Simulation summary

r2SCAN meta-GGA predicts that BaCaTi2O6 (R3m) has a formation energy from the elements of -3.38 eV per atom.

r2SCAN meta-GGA predicts that Eu2NiRh (Amm2) has a formation energy from the elements of -0.27 eV per atom.

r2SCAN meta-GGA predicts that TaCo2B (P2_1/c) has a formation energy from the elements of -0.43 eV per atom.

r²SCAN+U predicts that BaYCo2O5 (P4mm) has a formation energy from the elements of -2.39 eV per atom. When BaYCo2O5 (P4/mmm) is measured, the formation enthalpy is -2044 kJ/mol (with 5.018 oxygen atoms per formula unit, at 298 K, by solution calorimetry).

r2SCAN meta-GGA gives Co7Pt (P-6m2) a formation energy from the elements of -0.02 eV per atom.

r²SCAN+rVV10 gives Cs2NaAuF6 (P4/mmm) a formation energy from the elements of -2.35 eV per atom.

r2SCAN meta-GGA predicts that KCu6Sn2 (P4/mmm) has a formation energy from the elements of 0.01 eV per atom.

r2SCAN meta-GGA predicts that V2Re3Ru2Al3 (P4mm) (ISPIN = 1) has a formation energy from the elements of -0.51 eV per atom.

r2SCAN meta-GGA predicts that (H3O)Li2(HSO4)(SO4)·H2O (P1) has a formation energy from the elements of -1.45 eV per atom.

r2SCAN meta-GGA gives CaPdBN (P4/nmm) a formation energy from the elements of -1.04 eV per atom.

r2SCAN meta-GGA gives Lu2Ni6Zn11 (R-3m) (ISPIN = 1) a formation energy from the elements of -0.26 eV per atom.

r2SCAN meta-GGA gives Nb3P7 (Cm) a formation energy from the elements of -0.68 eV per atom.

DFT (PBEsol) predicts that TlNO2 (P21) has a formation energy from the elements of -0.45 eV per atom. In the lab, TlNO2 (cubic, Pm-3m) shows a formation enthalpy of -142 kJ/mol (298 K).

PBE+U gives lithium cobalt phosphate (Pc) a formation energy from the elements of -2.31 eV per atom.

r²SCAN+U predicts that MnV2O5 (C2/c) has a formation energy from the elements of -2.36 eV per atom.

r2SCAN meta-GGA predicts that HfFe2Si2 (Pbcm) has a formation energy from the elements of -0.54 eV per atom.

r²SCAN+U predicts that MnFeF4 (I4_1md) has a formation energy from the elements of -2.74 eV per atom.

r2SCAN meta-GGA predicts that Rb5AuSn4 (P-1) has a formation energy from the elements of -0.33 eV per atom.

r²SCAN+rVV10 gives Ca4Sb2O (P2_1/m) a formation energy from the elements of -1.74 eV per atom.

DFT (PBEsol) predicts that Na6AgO2Cl (P4/mmm) has a formation energy from the elements of -1.04 eV per atom.

r2SCAN meta-GGA gives Os2FeSn (Fm-3m) a formation energy from the elements of 0.30 eV per atom.

r2SCAN meta-GGA gives La3Rh9Ga2Ge4 (P-62m) a formation energy from the elements of -0.90 eV per atom.

r²SCAN+rVV10 gives LiAgCl2 (P6_3mc) a formation energy from the elements of -1.37 eV per atom.

r²SCAN+U predicts that trirutile-type manganese antimonate has a formation energy from the elements of -1.78 eV per atom.